Simulation summary

According to PET-OMAD-S (machine-learned potential), Zr3Mo3Si2 (R32, #155) (remark: without LO-TO splitting) has a top optical phonon of 299 cm⁻¹. According to r²SCAN+rVV10, AuCu2Co (F-43m, #216) has a net moment of 0.51 μB per atom. At the HSE06@PBE level, MgZn2S2Se (Imm2, #44) shows a calculated smallest direct gap of 3.184 eV. At the MACE-MPA-0 (machine-learned potential) level, NbSiO4 (Cmmm) shows an energy of formation of -2.60 eV per atom. At the MACE-MPA-0 (machine-learned potential) level, Sc2AlN3 (I-4m2, #119) (remark: doubtful: it relaxed to a cell whose proportions differ from the given one's by over 8%) shows an energy of formation of -1.52 eV per atom. According to LDA, ordered Cs3P0.5As0.5 (P-6m2, #187) has a calculated band gap of 0.00 eV. According to AM05, Mn4N (Pm-3m, #221) has a calculated band gap of 0.00 eV. According to PET-OMAD-S (machine-learned potential), fcc Pt ((111) plane strained biaxially by +1.2%) has an energy relative to the unstrained cell of 3.120 meV/atom and a mean in-plane stress, positive in tension of 2.796 GPa. According to GGA-PBE, NiGa2O4 (R3m, #160) (+1.5% strain applied along the [0001] axis) has a volume of 10.7 Å³ per atom. At the GGA-PBEsol level, Zr3N4 (I-43d, #220) shows a Poisson's ratio (Hill average) of 0.431. According to GGA-PBEsol, LaGaGe (P-6m2, #187) has an energy of formation of -0.77 eV per atom. At the GGA-PBE level, Pb2NbZrO6 (P4/mmm, #123) ((001) plane strained biaxially by -1%) shows a volume of 14.0 Å³ per atom. At the PBE+U level, Sr3ScMnO6 (C2/c, #15) shows a net moment of 0.36 μB per atom. According to GGA-PBE, BaSrTiSnO6 (Pmmm, #47) (pressure: 2.5 GPa) has a longest distance from O to its first shell of neighbours of 2.072 Å and a change in volume of -1.579 %. According to GGA-PBE, Mn3CuAu2Sn2 (Amm2, #38) (+2% strain applied along the [100] axis) has a net moment of 1.31 μB per atom. At the MACE-MPA-0 (machine-learned potential) level, In2GaAlO6 (Cm, #8) ((001) plane strained biaxially by +3%) shows an energy relative to the unstrained cell of 10.61 meV/atom and a mean in-plane stress, positive in tension of 4.025 GPa. At the GGA-PBEsol level, CuHgO2 (P3m1, #156) shows a volume of 13.6 Å³ per atom. At the GGA-PBEsol level, PtAu (P-6m2, #187) shows a longitudinal speed of sound in a polycrystal of 3.908 km/s, a transverse speed of sound in a polycrystal of 1.704 km/s and an elastic Debye temperature of 227.0 K. At the GGA-PBE level, MgHfFe2Pt2 (Imm2) shows a net moment of 0.81 μB per atom. According to MACE-MPA-0 (machine-learned potential), Mn2FePtNi12 (Pmmm) (+1% biaxial strain in the (010) plane) has an energy relative to the unstrained cell of 1.739 meV/atom and a mean in-plane stress, positive in tension of 2.348 GPa. According to GGA-PBE, Ge2HfNbO6 (I4mm) (at 6 GPa) has a density of states within about 0.2 eV of the Fermi level of 0.271 states/eV per atom. At the LDA level, AuAgSn2 (Imm2, #44) (same cell size and shape as AuCuSn2) shows a mean distance to the nearest neighbour of 2.658 Å and a mean distance from the Ag site to its 8 nearest neighbours of 2.707 Å. According to r²SCAN, GdPtHgMg (F-43m, #216) (pressure: 1.5 GPa) has a net moment of 1.82 μB per atom. At the GGA-PBEsol level, TaWCrC (P-3m1) (-1.2% uniaxial strain along [0001]) shows a density of states within about 0.2 eV of the Fermi level of 0.774 states/eV per atom. At the PBE+D3(BJ) level, 2H-GaAs ((0001) plane strained biaxially by +2.4%) shows a calculated smallest direct gap of 0.155 eV. In the lab, unstrained GaAs (zincblende, F-43m) shows a band gap of 1.43 eV. At the GGA-PBEsol level, Pb2TiSnO6 (Pmm2, #25) ((001) plane strained biaxially by +1.5%) shows a hole mass (harmonic mean over directions) of 0.602 m_e, an energy relative to the unstrained cell of 4.169 meV/atom and a mean in-plane stress, positive in tension of 3.588 GPa. At the GGA-PBEsol level, a 2D form of InS shows an ionization potential of 6.42 eV. According to GW (G₀W₀@PBE), Mg2C (Fm-3m) (-3.6% uniaxial strain along [001], other dimensions held) has a calculated band gap of 1.09 eV. According to Stillinger-Weber (force field), wurtzite CdTe (P63mc) (+1.6% biaxial strain in the (0001) plane) (remark: without LO-TO splitting) has a top optical phonon of 167 cm⁻¹. Experimentally, unstrained CdTe (F-43m) has a highest zone-centre phonon of 141 cm⁻¹ (Raman scattering). According to GGA-PBE, MgFe2P (Pnma, #62) has a volume of 13.1 Å³ per atom. According to LAK, ordered Mg0.75Zn0.25O (P-43m, #215) has a calculated smallest direct gap of 3.409 eV. According to LDA, Na2Zn3Te4 (P-43m, #215) has a density of 4.936 g/cm³, a mean distance to the nearest neighbour of 2.723 Å, a lattice constant a of 6.326 Å and a mean distance from the Zn site to its 4 nearest neighbours of 2.730 Å.